r2SCAN meta-GGA gives LuBiF6 [P21/m] a volume of 12.8 Å³ per atom.
r2SCAN meta-GGA gives Ba₂Cd(BO₃)₂ [C2/m, #12] a volume of 13.6 Å³ per atom.
r2SCAN meta-GGA predicts that SbTeI [Pnma, #62] has a volume of 37.7 Å³ per atom. In experiments on SbTeI (C2/m), the volume is 34.63 Å³/atom (diffraction).
GGA-PBEsol predicts that Mg24Al5 [I-43m] has a volume of 21.9 Å³ per atom.
r2SCAN+rVV10 gives CsPO₃ [P2₁, #4] a volume of 18.8 Å³ per atom.
r2SCAN+U gives FePdPt₂O₆ [Cmmm, #65] a volume of 11.2 Å³ per atom.
r2SCAN+rVV10 predicts that Gd₂OBr₂ [P3̄m1, #164] has a volume of 22.7 Å³ per atom.
r2SCAN meta-GGA gives LiGaSi2O6 [P21/c] a volume of 10.1 Å³ per atom. In experiments on it, the volume is 10.10 Å³/atom (280 K, diffraction).